First-principles data

Crystal & Symmetry & Case & Method & Average volume per atom [Å^3/atom] & experiment \\
\hline
NRu$_{2}$ & Pnnm, no. 58 & - & PET-MAD-S 1.6 (machine-learned potential) & 11.5 & - \\
Al3As2P & Imm2 & - & N12 & 21.4 & - \\
chalcopyrite As$_{2}$SnZn & - & - & HSE06 & 25.5 & volume 25.04 Å³/atom (diffraction) \\
Al$_{3}$Au$_{5}$PdZr$_{3}$ & Imm2, no. 44 & - & LDA & 17.0 & - \\
B1 InN & - & -3% uniaxial strain along [110] & optB88-vdW & 13.1 & unstrained InN (P63mc): volume 15.39 Å³/atom (diffraction) \\
InGaBP3 & P3m1 & -0.5% biaxial strain in the (0001) plane & MACE-MPA-0 (machine-learned potential) & 19.3 & - \\
AlIn$_{2}$N$_{5}$Y$_{2}$ & R$\bar{3}$m, no. 166 & - & r²SCAN & 12.5 & - \\
O$_{2}$Sr & Immm, no. 71 & - & HSE06 & 15.3 & O2Sr (I4/mmm): volume 13.76 Å³/atom (diffraction) \\
Na3VO8 & I-42m & - & r²SCAN & 11.5 & - \\
CSi & Cmmm, no. 65 & at 6 GPa & BEEF-vdW & 13.9 & CSi (R3m) at ambient pressure: volume 10.35 Å³/atom (diffraction) \\
Hf$_{2}$MoSb & P4/mmm, no. 123 & - & MS1 & 19.5 & - \\
HfN$_{2}$Zn & P3m1, no. 156 & at 10 GPa & r²SCAN & 11.5 & - \\
A15 Ta3Au & Pm-3n & -1% biaxial strain in the (001) plane & MACE-MPA-0 (machine-learned potential) & 17.1 & unstrained Ta3Au (Pm-3n): volume 17.78 Å³/atom (diffraction) \\
Mg5S4Te & I-4m2 & - & HSE06 & 24.6 & - \\
orthorhombic InS & - & - & LDA & 22.4 & volume 23.29 Å³/atom (diffraction) \\
Cd$_{2}$Mg$_{2}$STe$_{5}$Zn$_{2}$ & C2, no. 5 & - & r²SCAN & 30.5 & - \\
BHf$_{2}$ & R3m, no. 160 & - & r²SCAN+SOC & 16.2 & - \\
Ge$_{3}$N$_{8}$SiSn$_{2}$ & R3m, no. 160 & - & PBEsol & 10.8 & - \\
Ag$_{2}$AuPd$_{2}$Sn & P1, no. 1 & - & PET-OMat-S (machine-learned potential) & 17.5 & - \\
As$_{4}$Cd$_{2}$SiSn & I$\bar{4}$2m, no. 121 & - & PBEsol & 25.7 & - \\
GaMn$_{2}$Y$_{2}$ & Cmmm, no. 65 & - & PBEsol & 19.0 & - \\
HfN$_{2}$Ti & R$\bar{3}$m, no. 166 & - & r²SCAN & 10.6 & - \\
LaMnO$_{6}$Sb & P312, no. 149 & - & LDA & 12.9 & - \\
GeO$_{4}$Sr$_{2}$ & Fddd, no. 70 & - & rigid-ion Morse (force field) & 16.6 & - \\
chalcopyrite MgP$_{2}$Si & - & +1% uniaxial strain along [110] & PBEsol & 20.7 & unstrained MgP2Si (I-42d): volume 20.65 Å³/atom (diffraction) \\
Cl$_{6}$NaRbTe & P312, no. 149 & -2.4% uniaxial strain along [1-100] & r²SCAN+D3(BJ) & 32.2 & - \\
B$_{2}$F$_{2}$O$_{2}$PbS & Cm, no. 8 & - & rVV10 & 12.9 & - \\
AgCd$_{3}$Nb$_{3}$Ta$_{3}$ & Amm2, no. 38 & - & r²SCAN+SOC & 18.7 & - \\
TaTe$_{4}$ & P4/mcc, no. 124 & - & PET-OMAD-S (machine-learned potential) & 28.8 & TaTe4 (P4cc): volume 28.89 Å³/atom (diffraction) \\
Al$_{3}$Ga$_{2}$InSb$_{6}$ & P3m1, no. 156 & at 1 GPa & r²SCAN+D3(BJ)+SOC & 29.2 & - \\
As$_{2}$B$_{4}$InPSb$_{2}$ & P1, no. 1 & - & PBEsol & 16.9 & - \\
CaGa$_{2}$GePd & I4mm, no. 107 & - & HSE06 & 19.2 & - \\